| Formula | Symmetry | experiment | Method | Average volume per atom [Å³ per atom] |
|---|---|---|---|---|
| PdPt2Zn8 | Immm, No. 71 | - | r2SCAN | 14.6 |
| Ca3P14 | P21/c, No. 14 | - | r2SCAN | 22.8 |
| Sc4SiS2 | Cmmm | - | r2SCAN | 20.3 |
| olivine-type LiScSiO4 | - | volume = 10.70 Å³/atom (diffraction) | r2SCAN | 10.7 |
| Ti3S | Cmcm, No. 63 | - | r2SCAN | 15.1 |
| Nb3Mo2 | I4/mmm, No. 139 | - | r2SCAN | 16.9 |
| Cu6MgO8 | Fm-3m | - | r2SCAN | 12.2 |
| Na3Nd5Se8 | R-3m | - | r2SCAN | 26.8 |
| CsCl-type TbTl | - | volume = 26.58 Å³/atom (diffraction) | r2SCAN+rVV10 | 26.6 |
| Sm2FeGe4 | Amm2, No. 38 | - | r2SCAN | 20.5 |
| Co23B6 | Fm-3m, No. 225 | volume = 9.87 Å³/atom (diffraction) | r2SCAN | 9.6 |
| Y2Te5O13 | P-1 | - | r2SCAN+U | 15.6 |
| Ti3Tc2Sn | P4/mmm, No. 123 | - | r2SCAN | 16.1 |
| Cs2Te2 | P63/mmc, No. 194 | - | r2SCAN | 53.3 |
| In2Cr3O8 | C2 | - | HSE06 | 11.1 |
| V4AlC3 MAX phase | - | - | r2SCAN | 10.4 |